First-principles data

Formula	Symmetry	Case	Functional	Result	measured
In3AgAs2S2	No. 115	at a pressure of 4.5 GPa	HSE	lattice constant a 4.139 Å; lattice constant c 11.62 Å; density 5.556 g/cm³; mean distance to the nearest neighbour 2.514 Å; shortest distance from In to its first shell of neighbours 2.477 Å; longest distance from In to its first shell of neighbours 2.571 Å	-
TaTi2ZrGe2	No. 99	-	r²SCAN	lattice constant a 3.722 Å; lattice constant c 7.391 Å; density 8.322 g/cm³; mean distance to the nearest neighbour 2.681 Å	-
Al2GaP2Sb	No. 119	-	r²SCAN	lattice constant a 4.025 Å; lattice constant c 17.15 Å; density 3.675 g/cm³; mean distance to the nearest neighbour 2.436 Å; shortest distance from Ga to its first shell of neighbours 2.409 Å; longest distance from Ga to its first shell of neighbours 2.409 Å	-
AgK2Cs3Sb2	No. 166	-	r²SCAN	lattice constant a 6.268 Å; lattice constant c 29.52 Å; density 4.109 g/cm³; mean distance to the nearest neighbour 3.337 Å	-
rock-salt ZnO	Fm-3m	-	GGA-PBEsol	lattice constant a 4.274 Å; density 6.923 g/cm³; mean distance to the nearest neighbour 2.137 Å; mean distance from Zn to its 6 nearest neighbours 2.137 Å	a = 4.27 Å (rock salt, 298 K, high-pressure phase, extrapolated to zero pressure, high-pressure X-ray diffraction), density 6.91 g/cm³ (rock salt)
BaGeF4	No. 38	-	r²SCAN	lattice constant a 5.496 Å; lattice constant b 6.281 Å; lattice constant c 6.289 Å; density 4.374 g/cm³; mean distance to the nearest neighbour 2.133 Å	-
GaAgSe2O8	No. 12	(001)-plane biaxial strain: -2%	r²SCAN	lattice constant a 7.982 Å; lattice constant b 5.294 Å; lattice constant c 7.388 Å; density 4.940 g/cm³; mean distance to the nearest neighbour 1.730 Å; shortest distance from Se to its first shell of neighbours 1.610 Å	-
SnTe	No. 160	-	GGA-PBEsol	lattice constant a 4.446 Å; lattice constant c 10.90 Å; density 6.575 g/cm³; mean distance to the nearest neighbour 3.119 Å	SnTe (cubic, Fm-3m): density 6.451 g/cm³ (single crystal, 250 K)
WTaHf	No. 74	-	r²SCAN	lattice constant a 5.350 Å; lattice constant b 5.554 Å; lattice constant c 7.654 Å; density 15.87 g/cm³; mean distance to the nearest neighbour 2.850 Å	-
α-Al4SiC4	-	(0001)-plane biaxial strain: +0.75%	HSE	lattice constant a 3.295 Å; lattice constant c 21.62 Å; density 3.006 g/cm³; mean distance to the nearest neighbour 1.939 Å; shortest distance from C to its first shell of neighbours 1.858 Å; longest distance from C to its first shell of neighbours 2.155 Å	unstrained Al4SiC4 (hexagonal, P63mc): density 3.03 g/cm³; unstrained Al4SiC4 (P63mc): a = 3.277, c = 21.676 Å (298 K, diffraction)
Ta2SrO6	No. 123	-	r²SCAN	lattice constant a 3.932 Å; lattice constant c 7.968 Å; density 7.351 g/cm³; mean distance to the nearest neighbour 2.047 Å	-
PbTiBa2O6	No. 225	-	r²SCAN	lattice constant a 8.268 Å; density 7.352 g/cm³; mean distance to the nearest neighbour 2.181 Å	-
W4ZrSc	No. 216	(111)-plane biaxial strain: -0.75%	r²SCAN	lattice constant a 7.593 Å; density 13.22 g/cm³; mean distance to the nearest neighbour 2.827 Å; shortest distance from W to its first shell of neighbours 2.666 Å; longest distance from W to its first shell of neighbours 2.703 Å; strain normal to the (111) plane 0.652 %	-
CdI2-type HfSe2	-	(0001)-plane biaxial strain: -0.75%	r2SCAN+D3(BJ)	lattice constant a 3.716 Å; lattice constant c 6.219 Å; density 7.513 g/cm³; mean distance to the nearest neighbour 2.656 Å; shortest distance from Hf to its first shell of neighbours 2.656 Å; longest distance from Hf to its first shell of neighbours 2.656 Å	unstrained HfSe2 (P-3m1): a = 3.75, c = 6.16 Å (X-ray diffraction), density 7.46 g/cm³
AlZr	No. 62	-	r²SCAN	lattice constant a 5.763 Å; lattice constant b 4.662 Å; lattice constant c 5.772 Å; density 5.062 g/cm³; mean distance to the nearest neighbour 2.868 Å	AlZr (Cmcm): density 5.022 g/cm³ (X-ray density)
SrMgPtGe2	I-4m2	+1.5% biaxial strain in the (001) plane	r²SCAN	lattice constant a 4.354 Å; lattice constant c 11.01 Å; density 7.198 g/cm³; mean distance to the nearest neighbour 2.738 Å; shortest distance from Pt to its first shell of neighbours 2.632 Å; longest distance from Pt to its first shell of neighbours 2.632 Å	-